Task: estimate the rVV10 result for orthorhombic SmCrO3 (remark: in its own antiferromagnetic order; 4f moments left out).
Answer: net magnetic moment 0.00 μB/atom

Task: estimate the PBE+D3 result for siderite (FeCO3) (R-3c) (remark: D3 may have made this false).
Answer: lattice constant a 4.694 Å and lattice constant c 15.231 Å
In the lab, it shows a = 4.692, c = 15.38 Å (siderite, single crystal, X-ray diffraction).

Q: What does PBE+D3 give for Sr5Nb4O15 (P-3c1, #165)?
A: The static dielectric constant is 71.2.
Experiment gives Sr5Nb4O15 (P-3c1) a static permittivity of 40 (polycrystal, 93% dense, microwave resonator).

Task: estimate the r2SCAN result for MnP-type NiSi (Pnma, #62).
Answer: volume 11.9 Å³/atom
In the lab, NiSi (Pnma) shows a volume of 12.10 Å³/atom (diffraction).

Q: What does HSEsol give for GaSb?
A: The Debye temperature is 278 K.
In experiments on it, the Debye temperature is 266 K (referred to 0 K).

Task: estimate the HSE06 result for LiCaAlF6 (P-31c, #163).
Answer: formation energy -3.74 eV/atom

Task: estimate the LDA result for B1 BaO.
Answer: bulk modulus 86 GPa
Measurements on it find a bulk modulus of 72 GPa (adiabatic).

Task: estimate the r2SCAN0 result for Tl3CuNb2Se12 (P21/c) (on the r2SCAN+rVV10 structure).
Answer: calculated least direct gap 2.50 eV

Q: What does revPBE+D3 give for Co3Al2Si3O12 (Ia-3d, #230) (remark: D3 may have made this false)?
A: The volume is 9.4 Å³/atom.
Measurements on it find a volume of 9.40 Å³/atom (diffraction).

Task: estimate the vdW-DF-cx result for perovskite KMgF3 (Pm-3m).
Answer: volume 12.9 Å³/atom
Experimentally, it has a volume of 12.67 Å³/atom (diffraction).

Task: estimate the MACE-MPA-0 (a learned potential that was trained on PBE), at its own relaxed structure and not DFT's result for KOH (P21/c, #14).
Answer: formation energy -1.30 eV/atom
Experiment gives KOH (monoclinic, P21/m) a formation enthalpy of -424.7 kJ/mol (298.15 K).

Q: What does r2SCAN give for hcp Cd?
A: The lattice constant a is 2.963 Å and the lattice constant c is 5.778 Å.
When Cd (P63/mmc) is measured, a = 2.974, c = 5.606 Å (hcp, 298 K).